First-principles data

According to LDA, Ge3C (P-4m2) has an isotropic shear modulus μ (Hill approximation) of 79.96 GPa, an aggregate Young's modulus Y (VRH) of 194.8 GPa, a c11 of 227.8 GPa, a c12 of 47.38 GPa, a c13 of 72.57 GPa and a c33 of 196.2 GPa.

According to PET-OMat-S (machine-learned potential), cubic ordered Mg0.75Zn0.25Se (P-43m, no. 215) (in the ZnCd3Se4 lattice) has an isotropic shear modulus μ (Hill approximation) of 18.90 GPa, an aggregate Young's modulus Y (VRH) of 47.70 GPa, a c11 of 50.30 GPa, a c12 of 24.88 GPa, a c44 of 24.66 GPa and a Hill-averaged Poisson ratio of 0.262.

According to LDA, rhombohedral ordered InTe0.5Se0.5 (R3m, no. 160) (remark: doubtful) has an isotropic shear modulus μ (Hill approximation) of 14.24 GPa, an aggregate Young's modulus Y (VRH) of 36.46 GPa, a c11 of 63.49 GPa, a c12 of 20.41 GPa, a c13 of 15.50 GPa and a c33 of 33.38 GPa.

According to PET-MAD-S 1.6 (machine-learned potential), trigonal HfMoCN (P3m1, no. 156) has an isotropic shear modulus μ (Hill approximation) of 150.2 GPa, an aggregate Young's modulus Y (VRH) of 379.7 GPa, a c11 of 480.3 GPa, a c12 of 203.2 GPa, a c13 of 126.8 GPa and a c33 of 539.8 GPa.

At the PET-OMAD-S (machine-learned potential) level, trigonal Cd2HgS2Se (P3m1, no. 156) shows an isotropic shear modulus μ (Hill approximation) of 15.22 GPa, an aggregate Young's modulus Y (VRH) of 41.87 GPa, a c11 of 81.99 GPa, a c12 of 45.66 GPa, a c13 of 40.83 GPa and a c33 of 87.08 GPa.

According to SevenNet-l3i5 (machine-learned potential), MgCdZnSe3 (P3m1) has an isotropic shear modulus μ (Hill approximation) of 16.95 GPa, an aggregate Young's modulus Y (VRH) of 45.40 GPa, a c11 of 73.40 GPa, a c12 of 34.66 GPa, a c13 of 31.84 GPa and a c33 of 81.49 GPa.

At the PBEsol level, Ba2SnZrO6 (P4/mmm) shows an isotropic shear modulus μ (Hill approximation) of 96.77 GPa, an aggregate Young's modulus Y (VRH) of 241.0 GPa, a c11 of 302.4 GPa, a c12 of 82.65 GPa and a c13 of 85.36 GPa.

At the EAM (force field) level, Fe3PtNi8 (C2/m) shows an isotropic shear modulus μ (Hill approximation) of 66.97 GPa and an aggregate Young's modulus Y (VRH) of 177.8 GPa.

According to PET-OMat-S (machine-learned potential), monoclinic Zr3TiZnAl3 (Pm, no. 6) has an isotropic shear modulus μ (Hill approximation) of 47.33 GPa and an aggregate Young's modulus Y (VRH) of 122.7 GPa.

According to MACE-MPA-0 (machine-learned potential), tetragonal Co2ZrTi2 (I4/mmm, no. 139) (remark: doubtful: it relaxed to a cell whose proportions differ from the given one's by over 8%) has an isotropic shear modulus μ (Hill approximation) of 27.77 GPa, an aggregate Young's modulus Y (VRH) of 78.07 GPa, a c11 of 150.8 GPa, a c12 of 110.9 GPa, a c13 of 139.1 GPa and a c33 of 233.8 GPa.

At the PET-OMAD-S (machine-learned potential) level, Li2TaAsO6 (R-3) shows an isotropic shear modulus μ (Hill approximation) of 107.0 GPa, an aggregate Young's modulus Y (VRH) of 263.5 GPa, a c11 of 292.4 GPa, a c12 of 55.15 GPa, a c13 of 124.5 GPa and a c33 of 288.7 GPa.

At the GFN1-xTB (tight binding) level, diamond cubic elemental tin shows an isotropic shear modulus μ (Hill approximation) of 16.06 GPa, an aggregate Young's modulus Y (VRH) of 44.15 GPa, a c11 of 74.84 GPa, a c12 of 50.69 GPa, a c44 of 19.44 GPa and a Hill-averaged Poisson ratio of 0.375. Measurements on it find a C11 of 69 GPa (cubic, single crystal), a C12 of 29.3 GPa (gray tin) and a C44 of 32 GPa (inelastic neutron scattering data). Measurements on Sn (tetragonal, I41/amd) find a shear modulus of 18 GPa (298 K). Measurements on Sn (β (white), I41/amd) find a Poisson's ratio of 0.332. Measurements on Sn (β, I41/amd) find a Young's modulus of 49.9 GPa (293 K).

At the EAM (force field) level, monoclinic Fe7Pt4Ni3 (Pm, no. 6) shows an isotropic shear modulus μ (Hill approximation) of 42.54 GPa, an aggregate Young's modulus Y (VRH) of 117.8 GPa, a Hill-averaged Poisson ratio of 0.385, a polycrystalline longitudinal sound velocity of 4.125 km s⁻¹, a transverse acoustic velocity v_T in polycrystalline form of 1.784 km s⁻¹ and a θ_D from the mean sound velocity of 262.4 K.

According to PET-OMat-S (machine-learned potential), hexagonal TaMoN2 (P-6, no. 174) has an isotropic shear modulus μ (Hill approximation) of 123.9 GPa, an aggregate Young's modulus Y (VRH) of 329.6 GPa, a c11 of 458.2 GPa, a c12 of 282.0 GPa, a c13 of 202.8 GPa and a c33 of 621.2 GPa.

According to EAM (force field), trigonal TiTaWCo9 (P3m1, no. 156) has an isotropic shear modulus μ (Hill approximation) of 55.37 GPa, an aggregate Young's modulus Y (VRH) of 151.3 GPa, a c11 of 302.9 GPa, a c12 of 147.8 GPa, a c13 of 116.8 GPa and a c33 of 330.0 GPa.

According to PBE+D3(BJ), trigonal TiSSe (P-3m1, no. 164) (in the HfSSe lattice) has an isotropic shear modulus μ (Hill approximation) of 17.02 GPa, an aggregate Young's modulus Y (VRH) of 35.80 GPa, a c11 of 81.32 GPa, a c12 of 6.53 GPa, a c13 of -2.30 GPa and a c33 of 9.42 GPa.

At the SevenNet-l3i5 (machine-learned potential) level, Co2ZrSi6 (Immm) shows an isotropic shear modulus μ (Hill approximation) of 49.56 GPa and an aggregate Young's modulus Y (VRH) of 133.9 GPa.

According to GFN1-xTB (tight binding), InGaP2 (P-4m2) has an isotropic shear modulus μ (Hill approximation) of 30.95 GPa, an aggregate Young's modulus Y (VRH) of 81.24 GPa, a c11 of 115.4 GPa, a c12 of 41.49 GPa, a c13 of 58.09 GPa and a c33 of 104.0 GPa.

At the revPBE+D3(BJ) level, orthorhombic B3P2Sb (Imm2, no. 44) shows an isotropic shear modulus μ (Hill approximation) of 141.6 GPa, an aggregate Young's modulus Y (VRH) of 322.6 GPa, a Hill-averaged Poisson ratio of 0.139, a Vickers hardness (empirical model) of 21.38 GPa and a polycrystalline longitudinal sound velocity of 8.561 km s⁻¹.

According to PBEsol, hexagonal K2ThF6 (P-62m, no. 189) has an isotropic shear modulus μ (Hill approximation) of 20.13 GPa, an aggregate Young's modulus Y (VRH) of 52.80 GPa, a c11 of 69.05 GPa, a c12 of 35.09 GPa and a c13 of 22.57 GPa.

According to PBE, tetragonal CsAgF2 (P4/mmm, no. 123) has an isotropic shear modulus μ (Hill approximation) of 10.62 GPa, an aggregate Young's modulus Y (VRH) of 28.53 GPa, a c11 of 42.39 GPa, a c12 of 28.17 GPa and a c13 of 18.15 GPa.

At the PBE level, cubic Sc3BSn (Pm-3m, no. 221) shows an isotropic shear modulus μ (Hill approximation) of 69.05 GPa, an aggregate Young's modulus Y (VRH) of 162.4 GPa, a c11 of 194.8 GPa, a c12 of 27.78 GPa, a c44 of 60.80 GPa and a Hill-averaged Poisson ratio of 0.176.

At the SevenNet-0 (machine-learned potential) level, cubic Sn4C3Ge (P-43m, no. 215) shows an isotropic shear modulus μ (Hill approximation) of 34.65 GPa, an aggregate Young's modulus Y (VRH) of 93.56 GPa, a c11 of 141.9 GPa, a c12 of 85.11 GPa and a c44 of 39.59 GPa.

At the r2SCAN level, cubic Sr2TiGeO6 (Fm-3m, no. 225) shows an isotropic shear modulus μ (Hill approximation) of 126.8 GPa, an aggregate Young's modulus Y (VRH) of 312.2 GPa, a c11 of 338.9 GPa, a c12 of 121.2 GPa and a c44 of 140.4 GPa.